Calculated properties

crystal & space group & case & functional & remark & volume per atom [Å3/atom] & observed \\
\hline
Ca$_{4}$N$_{2}$Se & Cmcm & at 10 GPa & DFT-HSE06 & - & 17.6 & - \\
Lu3O & P63/mcm & - & HSE12s+SOC & - & 22.2 & - \\
Cu$_{4}$AlGaO$_{7}$ & P6$_{3}$/mmc & - & DFT-PBEsol & doubtful & 10.6 & - \\
MnAl$_{2}$PbO$_{6}$ & R3 & - & MACE-MPA-0 (machine-learned potential) & not the ground state & 10.7 & - \\
HfZr$_{2}$Se$_{3}$Te$_{3}$ & P3m1 & - & r2SCAN+rVV10 & - & 28.1 & - \\
ZrNi2Si2 & I4/mmm & +2% biaxial strain in the (001) plane & TM & - & 13.7 & unstrained ZrNi2Si2 (I4/mmm): volume = 13.61 Å³/atom (diffraction) \\
Ti$_{4}$CoS$_{8}$ & C2/m & - & PET-OMat-S (machine-learned potential) & - & 17.2 & - \\
Hf$_{8}$Mo & I4/mmm & - & GAM & - & 21.9 & - \\
Mg2RuH6 & Fm-3m & -2% uniaxial strain along [111] & DFT-r2SCAN & - & 7.9 & - \\
Se$_{2}$Te & C2 & - & HSE06+D3 & doubtful: it relaxed to a cell whose proportions differ from the given one's by over 8% & 30.7 & - \\
Sr4Sb2O & I4mm & - & DFT-r2SCAN & - & 30.8 & - \\
Mg$_{3}$TiRh$_{4}$ & P4/mmm & +3.6% uniaxial strain along [001] & DFT-r2SCAN & - & 14.8 & - \\
Pb$_{3}$MgS$_{4}$ & P4/mmm & - & DFT-r2SCAN & - & 24.9 & - \\
Mn$_{3}$FeAl$_{4}$ & P4/mmm & - & MACE-MPA-0 (machine-learned potential) & - & 12.9 & - \\
In$_{4}$BP$_{4}$Sb & Imm2 & - & GAM & - & 24.7 & - \\
MgPb2Zn3Te6 & P3m1 & - & DFT-r2SCAN & - & 34.7 & - \\
Cs$_{3}$ScF$_{6}$ & Fm$\bar{3}$m & - & DFT-r2SCAN & - & 22.4 & - \\
Cu$_{2}$Sc$_{3}$AlO$_{8}$ & R$\bar{3}$m & - & SevenNet-l3i5 (machine-learned potential) & - & 11.5 & - \\
CrCo$_{2}$ & Cm & - & DFT-PBEsol & - & 10.3 & - \\
LiMnAu$_{2}$ & Fm$\bar{3}$m & - & TM & - & 15.1 & - \\
Fe$_{2}$PdAl$_{2}$B$_{2}$ & Cmmm & -2.4% biaxial strain in the (001) plane & DFT-PBEsol & - & 10.1 & - \\
AuAgSn$_{4}$ & Fd$\bar{3}$m & - & DFT-r2SCAN & - & 25.4 & - \\
ScBiS3 & P-1 & P-1 order with 75% unlike pairs & DFT-r2SCAN & - & 25.0 & - \\
Cs$_{2}$IrBr$_{5}$ & P4/mmm & - & MACE-MPA-0 (machine-learned potential) & - & 39.5 & - \\
In$_{2}$WO$_{6}$ & C2/m & - & PET-OMat-S (machine-learned potential) & - & 13.1 & - \\
NbSi$_{2}$C$_{3}$ & P3m1 & at 3 GPa & SevenNet-0 (machine-learned potential) & - & 11.5 & - \\
Sr2CdH6 & P-3m1 & - & SevenNet-0 (machine-learned potential) & - & 12.6 & - \\
SnSb$_{3}$ & R$\bar{3}$m & +2% uniaxial strain along [11-20] & DFT-PBEsol & - & 28.9 & - \\
AlB$_{5}$N$_{6}$ & P3m1 & - & DFT-PBEsol & - & 6.6 & - \\
Y4ZrN5 & I4/m & - & PET-OMAD-S (machine-learned potential) & - & 13.6 & - \\
Ge4SSe2Te & P2/m & - & DFT-r2SCAN & - & 22.7 & - \\
SnSiO$_{4}$ & P312 & -3% biaxial strain in the (0001) plane & CHGNet 0.3.0 (machine-learned potential) & - & 19.0 & - \\